Simulation summary

According to r2SCAN, rhombohedral RhPd2Au (R-3m) has an atomic volume of 15.4 Å³ per atom.

According to r2SCAN, triclinic Ba3Ge2B6O16 (P-1) has an atomic volume of 11.9 Å³ per atom. Measurements on it find a volume of 11.74 Å³/atom (293 K, diffraction).

According to r2SCAN+U, triclinic Li3FeHP2O8 (P-1) has an atomic volume of 9.5 Å³ per atom.

At the r2SCAN level, orthorhombic ZnCO3 (Pnma) shows an atomic volume of 9.7 Å³ per atom. In the lab, ZnCO3 (R-3c) shows a volume of 9.39 Å³/atom (diffraction).

At the r2SCAN level, cubic Ti4Ir2O (Fd-3m) shows an atomic volume of 14.0 Å³ per atom.

According to r2SCAN, orthorhombic RhAu2Zn2 (Cmmm) has an atomic volume of 15.5 Å³ per atom.

According to r2SCAN, orthorhombic PdCu2Ga3 (Pmc2_1) has an atomic volume of 14.2 Å³ per atom.

At the r2SCAN level, tetragonal La3In (I4/mmm) shows an atomic volume of 32.5 Å³ per atom. In experiments on La3In (Pm-3m), the volume is 32.88 Å³/atom (diffraction).